crystal, space group, case, functional, remark, result, experiment
D022 NbAl3, "I4/mmm, No. 139", -, PET-OMAD-S (machine-learned potential), -, elastic constant C44 83.84 GPa; Poisson's ratio (Hill average) 0.202; longitudinal speed of sound in a polycrystal 7.037 km/s; transverse speed of sound in a polycrystal 4.303 km/s; elastic Debye temperature 565.4 K, -
zinc-blende BP, F-43m, at 20 GPa, GGA-PBE, -, elastic constant C44 218.9 GPa; Poisson's ratio (Hill average) 0.186; longitudinal speed of sound in a polycrystal 12.12 km/s; transverse speed of sound in a polycrystal 7.523 km/s; elastic Debye temperature 1124 K, "BP (F-43m) at ambient pressure: Poisson's ratio = 0.19, Debye temperature = 985 K; BP (zincblende, F-43m) at ambient pressure: C44 = 160 GPa (298 K, Brillouin scattering)"
hexagonal TiNbCo6, "P-6m2, No. 187", -, SevenNet-l3i5 (machine-learned potential), -, elastic constant C44 49.26 GPa; Poisson's ratio (Hill average) 0.383; longitudinal speed of sound in a polycrystal 5.739 km/s; transverse speed of sound in a polycrystal 2.499 km/s; elastic Debye temperature 368.1 K, -
tetragonal TiSiSe, "P4/nmm, No. 129", -, GGA-PBEsol, -, elastic constant C44 97.57 GPa; Poisson's ratio (Hill average) 0.204; longitudinal speed of sound in a polycrystal 6.753 km/s; transverse speed of sound in a polycrystal 4.117 km/s; elastic Debye temperature 540.3 K, -
trigonal NiCuAl, "P3m1, No. 156", -, EAM (force field), doubtful: it relaxed to a cell whose proportions differ from the given one's by over 8%, elastic constant C44 20.82 GPa; Poisson's ratio (Hill average) 0.336; longitudinal speed of sound in a polycrystal 3.980 km/s; transverse speed of sound in a polycrystal 1.977 km/s; elastic Debye temperature 280.2 K, -
Li, Fm-3m, -, GGA-PBEsol, -, elastic constant C44 11.42 GPa; Poisson's ratio (Hill average) 0.318, Li (phase not stated): Poisson's ratio = 0.359 (83 K)
LiIrGa2, Fm-3m, -, GGA-PBEsol, -, elastic constant C44 88.52 GPa; Poisson's ratio (Hill average) 0.359, -
trigonal ordered In0.5Al0.5P, "P3m1, No. 156", -, PET-OMAD-S (machine-learned potential), -, elastic constant C44 28.78 GPa; Poisson's ratio (Hill average) 0.298; Vickers hardness (empirical estimate) 5.146 GPa; longitudinal speed of sound in a polycrystal 5.654 km/s; transverse speed of sound in a polycrystal 3.033 km/s; elastic Debye temperature 355.4 K, -
tetragonal TaTiAl2, "P4/mmm, No. 123", 1/1 superlattice, PET-OMat-S (machine-learned potential), -, elastic constant C44 113.5 GPa; Poisson's ratio (Hill average) 0.273; longitudinal speed of sound in a polycrystal 5.574 km/s; transverse speed of sound in a polycrystal 3.114 km/s; elastic Debye temperature 405.2 K, -
TiS, P63/mmc, -, PET-OMAD-S (machine-learned potential), -, elastic constant C44 168.1 GPa; Poisson's ratio (Hill average) 0.195; longitudinal speed of sound in a polycrystal 7.745 km/s; transverse speed of sound in a polycrystal 4.768 km/s; elastic Debye temperature 646.1 K, -
tetragonal BaMg4, "I4/mmm, No. 139", -, MACE-MPA-0 (machine-learned potential), -, elastic constant C44 14.88 GPa; Poisson's ratio (Hill average) 0.364, -
CaPd2P2, I4/mmm, -, PET-OMAD-S (machine-learned potential), -, elastic constant C44 58.74 GPa; Poisson's ratio (Hill average) 0.311; longitudinal speed of sound in a polycrystal 5.419 km/s; transverse speed of sound in a polycrystal 2.838 km/s; elastic Debye temperature 372.9 K, "Debye temperature = 278 K (single crystal, calorimetric, relaxation calorimetry)"
Pd3Cu3Sn2, P-6m2, -, MACE-MPA-0 (machine-learned potential), -, elastic constant C44 37.43 GPa; Poisson's ratio (Hill average) 0.347; longitudinal speed of sound in a polycrystal 4.084 km/s; transverse speed of sound in a polycrystal 1.976 km/s; elastic Debye temperature 264.3 K, -
L21 TiCu2Al, -, 16 GPa, GGA-PBEsol, -, elastic constant C44 142.8 GPa; Poisson's ratio (Hill average) 0.329; longitudinal speed of sound in a polycrystal 6.857 km/s; transverse speed of sound in a polycrystal 3.464 km/s; elastic Debye temperature 503.5 K, -
cubic NiCu2Al, "F-43m, No. 216", -, GGA-PBEsol, -, elastic constant C44 125.5 GPa; Poisson's ratio (Hill average) 0.388, -
zinc-blende CdTe, -, 4.5 GPa, GGA-PBEsol, -, elastic constant C44 17.61 GPa; Poisson's ratio (Hill average) 0.410; longitudinal speed of sound in a polycrystal 3.505 km/s; transverse speed of sound in a polycrystal 1.368 km/s; elastic Debye temperature 146.4 K, "CdTe (F-43m) at ambient pressure: Debye temperature = 161 K (calorimetric, low-temperature heat capacity); CdTe (cubic, F-43m) at ambient pressure: C44 = 19.9 GPa (single crystal); CdTe (zincblende, F-43m) at ambient pressure: Poisson's ratio = 0.41, longitudinal speed of sound = 3.4 km/s (300 K), transverse speed of sound = 1.7 km/s (300 K)"
GeSi7, R3m, -, PET-OMAD-S (machine-learned potential), -, elastic constant C44 43.77 GPa; Poisson's ratio (Hill average) 0.258; Vickers hardness (empirical estimate) 7.417 GPa; longitudinal speed of sound in a polycrystal 7.401 km/s; transverse speed of sound in a polycrystal 4.226 km/s; elastic Debye temperature 512.4 K, -
hexagonal LiIr, "P-6m2, No. 187", -, PET-OMAD-S (machine-learned potential), -, elastic constant C44 28.47 GPa; Poisson's ratio (Hill average) 0.315; longitudinal speed of sound in a polycrystal 4.297 km/s; transverse speed of sound in a polycrystal 2.233 km/s; elastic Debye temperature 315.4 K, -
cubic CaZn3O4, "P-43m, No. 215", -, GGA-PBEsol, -, elastic constant C44 40.63 GPa; Poisson's ratio (Hill average) 0.397; longitudinal speed of sound in a polycrystal 5.812 km/s; transverse speed of sound in a polycrystal 2.404 km/s; elastic Debye temperature 345.2 K, -
tetragonal RuCuAl, "I4mm, No. 107", -, PET-OMat-S (machine-learned potential), -, elastic constant C44 95.59 GPa; Poisson's ratio (Hill average) 0.357; longitudinal speed of sound in a polycrystal 5.372 km/s; transverse speed of sound in a polycrystal 2.535 km/s; elastic Debye temperature 359.2 K, -
fcc Rh, -, 5 GPa, GGA-PBEsol, -, elastic constant C44 225.6 GPa; Poisson's ratio (Hill average) 0.259; longitudinal speed of sound in a polycrystal 6.663 km/s; transverse speed of sound in a polycrystal 3.799 km/s; elastic Debye temperature 530.3 K, "Rh (Fm-3m) at ambient pressure: Poisson's ratio = 0.27, longitudinal speed of sound = 6 km/s (polycrystal), transverse speed of sound = 3470 m/s; Rh (fcc, Fm-3m) at ambient pressure: C44 = 184 GPa (300 K), Debye temperature = 480 K"
hexagonal Ta2VN3, "P-6, No. 174", -, r²SCAN, -, "elastic constant C44 177.1 GPa; Drude plasma energy (mean over directions) 2.787 eV; Drude plasma energy (in the basal plane) 2.810 eV; Drude plasma energy (along c) 2.740 eV; resistivity times mean free path, ρλ (mean over directions) 31.76 10⁻¹⁶ Ω m²; resistivity times mean free path, ρλ (in the basal plane) 30.05 10⁻¹⁶ Ω m²", -
wurtzite AlN, P63mc, at 15 GPa, PET-OMAD-S (machine-learned potential), -, elastic constant C44 103.0 GPa; Poisson's ratio (Hill average) 0.304; longitudinal speed of sound in a polycrystal 10.84 km/s; transverse speed of sound in a polycrystal 5.754 km/s; elastic Debye temperature 895.0 K, "AlN (P63mc) at ambient pressure: Poisson's ratio = 0.24 (ceramic, substrate material), longitudinal speed of sound = 11.27 km/s, transverse speed of sound = 6360 m/s; AlN (wurtzite, P63mc) at ambient pressure: C44 = 120 GPa (300 K), Debye temperature = 962 K (for T < 300 K)"
geikielite (MgTiO3), R-3, -, PET-OMAD-S (machine-learned potential), -, elastic constant C44 81.70 GPa; Poisson's ratio (Hill average) 0.279; longitudinal speed of sound in a polycrystal 8.527 km/s; transverse speed of sound in a polycrystal 4.721 km/s; elastic Debye temperature 722.2 K, "longitudinal speed of sound = 8.38 km/s (ilmenite structure, polycrystal), transverse speed of sound = 4.49 km/s (ilmenite structure, polycrystal), Debye temperature = 687 K (from elastic constants, from the density and sound velocities measured by Liebermann)"